At the Boltzmann equation in r2SCAN+rVV10 level, monoclinic CaCo₂O₄ (No. 11) (temperature: 300) shows a direction-averaged lattice thermal conductivity κ_L at 300 K from dispersion-corrected r2SCAN of 30.5 W/m·K, a smallest principal value of the lattice thermal conductivity tensor at 300 K from the Boltzmann transport equation with r²SCAN of 16.23 W/m·K, a ratio of largest to smallest principal lattice thermal conductivity at 300 K from the phonon Boltzmann equation at the r²SCAN level of 2.48, an average phonon linewidth-to-frequency ratio at 300 K from the Boltzmann transport equation with r2SCAN of 0.49 % and a relative coherence contribution to the lattice thermal conductivity at 300 K (BTE, r2SCAN) of 1.11 %. According to r2SCAN meta-GGA, orthorhombic Y₂Pd₅Ga₃ (No. 36) has a magnetic moment of 0.00 Bohr magnetons per atom. At the r2SCAN meta-GGA level, SrOs2O6 (P-31m) shows a ρ_calc of 7.43 g/cm³, an energy above the convex hull of competing phases of 20 meV per atom and a cohesion energy of 5.57 eV atom⁻¹. At the r2SCAN meta-GGA level, orthorhombic TiV₄B₆ (No. 65) shows a K_0 of 281 GPa. According to r2SCAN+D4, rhombohedral GaGeSe (No. 166) has a computed Kane energy parameter of the lowest vertical band-to-band transition of 2.86 eV. According to r2SCAN meta-GGA, the orthorhombic HfZrRuPtSnTe (0 1 1) surface (No. 25) (remark: may be polar) has a surface energy γ of 1.55 J/m². According to HSE06 hybrid DFT, orthorhombic KTl₃Mn₂Sn₂Te₈ (No. 16) has a computed E_gap with SO coupling of 1.23 eV. According to Boltzmann equation in r2SCAN+U, monoclinic Na₄NiO₃ (No. 9) (temperature: 300) (remark: without scattering by spins) has a r2SCAN+U direction-averaged lattice thermal conductivity κ_L at 300 K of 1.38 W/m·K, a lowest directional κ_L at 300 K (r2SCAN+U, phonon BTE) of 1.24 W/m·K and a ratio of maximum to minimum directional lattice thermal conductivity at 300 K from the Boltzmann transport equation with r2SCAN+U of 1.20. At the r2SCAN meta-GGA level, triclinic AlNbO₃ (No. 2) shows a magnetic moment of 0.00 Bohr magnetons per atom. According to r2SCAN meta-GGA, monoclinic Na₂ScAlS₄ (No. 10) has a magnetic moment of 0.00 Bohr magnetons per atom. At the r2SCAN meta-GGA level, trigonal V₂Os₇C (No. 164) shows a ΔH_f of -0.18 eV atom⁻¹. At the r2SCAN meta-GGA level, cubic PtGa₄ (No. 229) shows a majority-minus-minority spin polarisation of the current of 0.00 %, a lowest intraband plasma frequency over all polarization directions of 7.79 eV, a largest principal plasma frequency of 7.79 eV, a resistivity × mean free path (ρλ) of 8.3 10⁻¹⁶ Ω m², a ρλ along the best axis of 8.3 10⁻¹⁶ Ω m² and a ρλ figure of merit along the least favorable axis of 8.3 10⁻¹⁶ Ω m². According to r2SCAN+U, orthorhombic MnAlBO₄ (No. 62) has a ρ_calc of 4.00 g/cm³ and an energy above the convex hull of competing phases of 0 meV per atom. According to HSE06 hybrid DFT, rhombohedral MgBe₂S₃ (No. 160) has a magnetic moment of 0.00 Bohr magnetons per atom. At the r2SCAN meta-GGA level, trigonal GdAu₃O₆ (No. 164) shows a cell volume per atom of 14.4 Å^3/atom. According to HSE06 hybrid DFT, Ga2AlAs3 (I-4m2) has a computed electronic band gap of 1.70 eV. At the r2SCAN+rVV10 level, cubic Ac₄As₃ (No. 220) shows a cell volume per atom of 31.4 Å^3/atom. At the r2SCAN meta-GGA level, tetragonal Al₄GeO₈ (No. 134) shows a cell volume per atom of 9.2 Å^3/atom. According to r2SCAN+rVV10, cubic LiCuGa₂ (No. 225) has a K_0 of 81 GPa. According to r2SCAN meta-GGA, rhombohedral Cu₃RuO₆ (No. 148) has a shear modulus G of 71 GPa and a modulus of elasticity of 186 GPa. At the r2SCAN+rVV10 level, trigonal Pd₂HfS₆ (No. 164) shows a K_0 of 42 GPa. At the r2SCAN meta-GGA level, Pb2ZrTiO6 (I4mm) shows a magnetic moment of 0.00 Bohr magnetons per atom. At the HSE06 hybrid DFT level, monoclinic CaLaCrO₄F₃ (No. 9) (remark: with a line 89% as strong at 994 cm⁻¹) shows a dominant Raman peak frequency from the HSE06 hybrid functional of 898 cm-1. At the r2SCAN meta-GGA level, the (111) surface of Co2FeGa (Fm-3m) shows a surface energy γ of 2.56 J/m². According to r2SCAN+rVV10, orthorhombic PbHfSe₃ (No. 62) has a shear modulus G of 20 GPa and a modulus of elasticity of 50 GPa. At the r2SCAN meta-GGA level, Al4GeSiAs4 (R3m) (temperature: 500) shows a lattice thermal conductivity along the c axis at 500 K (BTE, r2SCAN) of 31.77 W/m·K. According to r2SCAN+rVV10, the orthorhombic ZnN₂O₂F₄ (0 1 1) surface (No. 59) has a surface energy γ of 0.35 J/m². At the r2SCAN+rVV10 level, hexagonal BeTe (No. 186) shows a lattice thermal conductivity along the most conductive direction at 300 K (BTE, r2SCAN) of 62.94 W/m·K. According to TASK, monoclinic CaMg₅Ta₂O₂N₆ (No. 6) has a computed electronic band gap of 2.49 eV. According to r2SCAN+U, monoclinic GdNi₂O₄ (No. 14) (remark: the magnetic order is undecided) has a magnetic moment of 0.00 Bohr magnetons per atom. According to r2SCAN+U, NiPtO4 (P4122) has a cell volume per atom of 11.8 Å^3/atom. According to HSE06 hybrid DFT, orthorhombic GeSe has a computed direct band gap of 1.38 eV. Experiment gives GeSe (Pnma) a smallest direct gap of 1.15 eV (single crystal, room-temperature absorption).